Computed values

We ran HSE06@PBE on an isolated sheet of monoclinic MoSeTe (space group #8) (2 monolayers) and found that its computed band gap is 1.28 eV.
We ran HSE06 hybrid DFT on orthorhombic V2NbAs (space group #40) and found that its computed band gap is 0.00 eV.
When the (110) surface of SnS2 (space group I-42d) (12.2 Å film) is calculated with r2SCAN+D3(BJ), the computed band gap is 1.89 eV. As measured, bulk SnS2 (berndtite, P-3m1) has a band gap of 2.1 eV.
When rhombohedral ordered Ga0.2Al0.8Sb (space group #160) is calculated with GGA-PBE, the computed band gap is 0.53 eV. Measurements on Ga0.2Al0.8Sb (alloy, F-43m) find a band gap of 1.49 eV (300 K, cast ingot, p-type 8.6e17 to 2.8e18 cm-3, optical).
We ran HSE06@PBE on the rutile stannic oxide(100) surface (film thickness 9.5 Å) and found that its computed band gap is 2.96 eV. As measured, bulk SnO2 (tetragonal, P42/mnm) has a band gap of 3.6 eV.
We ran GW (G0W0@PBE) on rhombohedral ordered In0.5Al1.5O3 (space group #146) and found that its computed band gap is 5.56 eV.
We ran rVV10 on an isolated sheet of monoclinic SnZrS2Se2 (space group #10) (number of layers: 1) and found that its computed band gap is 0.00 eV.
We ran HSE06@PBE on the orthorhombic ordered In0.5Ga0.5P(100) surface (space group #31) (film thickness 4.0 Å) and found that its computed band gap is 2.51 eV. In the lab, bulk In0.5Ga0.5P (phase not stated) shows a band gap of 1.86 eV (lattice-matched to GaAs; varies with ordering).
When orthorhombic AlGaIn2As4 (space group #25) is calculated with GGA-PBEsol, the computed band gap is 0.23 eV.
When the cubic aluminum arsenide(110) surface (film thickness 4.0 Å) is calculated with MS2, the computed band gap is 2.33 eV. As measured, bulk AlAs (F-43m) has a band gap of 2.16 eV (approximate).
We ran GGA-PBEsol on trigonal BiSbTe (space group #156) and found that its computed band gap is 0.00 eV.
We ran GGA-PBE on the rhombohedral copper chromium disulfide(11-20) surface (space group #160) (film thickness 6.9 Å) and found that its computed band gap is 0.00 eV. In the lab, CuCrS2 (R3m) shows a band gap of 0.83 eV (nanostructure, UV-vis-NIR absorption).